Simulation summary

In experiments on unstrained ClFPb (tetragonal, P4/nmm), the density is 7.05 g/cm³ (298 K). In experiments on unstrained ClFPb (matlockite, P4/nmm), a = 4.106, c = 7.226 Å. PBEsol predicts that matlockite (ClFPb) (under biaxial strain of -1% in the (100) plane) has a lattice constant c of 7.121 Å, a density of 7.369 g/cm3, an average nearest-neighbor distance of 2.688 Å, a minimum first-shell distance around Cl of 3.057 Å, a d_max from Cl to its first coordination shell of 3.556 Å and a lattice strain perpendicular to the (100) planes of 1.063 %.

As measured, unstrained Cu2MnS4Sn (tetragonal, I-42m) has a density of 4.343 g/cm³ (X-ray density). As measured, unstrained Cu2MnS4Sn (I-42m) has a = 5.514, c = 10.789 Å (single crystal, 15.2 K, single-crystal neutron diffraction). PBE predicts that stannite-type Cu₂MnS₄Sn (under biaxial strain of -0.75% in the (100) plane) has a lattice constant c of 10.81 Å, a density of 4.327 g/cm3, an average nearest-neighbor distance of 2.344 Å, a minimum first-shell distance around Cu of 2.315 Å, a d_max from Cu to its first coordination shell of 2.319 Å and a lattice strain perpendicular to the (100) planes of 0.997 %.

PBEsol predicts that Co₆MnPt (P4/mmm) (under biaxial strain of +1.5% in the (100) plane) has a lattice constant c of 7.164 Å, a density of 11.16 g/cm3, an average nearest-neighbor distance of 2.469 Å, a minimum first-shell distance around Co of 2.452 Å, a d_max from Co to its first coordination shell of 2.584 Å and a lattice strain perpendicular to the (100) planes of -1.256 %.

PBE predicts that CrMnO₆Y₂ (P6̄m2) (under biaxial strain of +2.4% in the (101̄0) plane) has a lattice constant c of 11.95 Å, a density of 4.871 g/cm3, an average nearest-neighbor distance of 2.020 Å, a minimum first-shell distance around Y of 2.269 Å, a d_max from Y to its first coordination shell of 2.310 Å and a lattice strain perpendicular to the (101̄0) planes of -2.505 %.

Measurements on unstrained NaNbS2 (P63/mmc) find a = 3.336, c = 14.52 Å. PBE gives NaNbS₂ (P6₃/mmc) (under biaxial strain of -1.5% in the (101̄0) plane) a lattice constant c of 14.05 Å, a density of 4.232 g/cm3, an average nearest-neighbor distance of 2.568 Å, a minimum first-shell distance around S of 2.498 Å, a d_max from S to its first coordination shell of 2.515 Å and a lattice strain perpendicular to the (101̄0) planes of 0.834 %.

PBE+D3(BJ) predicts that NiO2 (R-3m) (remark: doubtful) has a lattice constant c of 14.42 Å.

r²SCAN predicts that ordered Sr₀.₅Ca₀.₅RuO₃ (I4̄2m) (uniaxial strain ∥ [100]: -2%) has a lattice constant c of 7.681 Å, a density of 6.030 g/cm3, an average nearest-neighbor distance of 2.058 Å, a minimum first-shell distance around Sr of 2.498 Å, a d_max from Sr to its first coordination shell of 3.036 Å and an average lateral strain of 0.656 %.

PBEsol predicts that CdZrO3 (R3c) (+0.5% biaxial strain in the (10-10) plane) has a lattice constant c of 14.57 Å, a density of 6.442 g/cm3, an average nearest-neighbor distance of 2.091 Å, a minimum first-shell distance around Zr of 2.056 Å, a d_max from Zr to its first coordination shell of 2.169 Å and a lattice strain perpendicular to the (101̄0) planes of -0.481 %.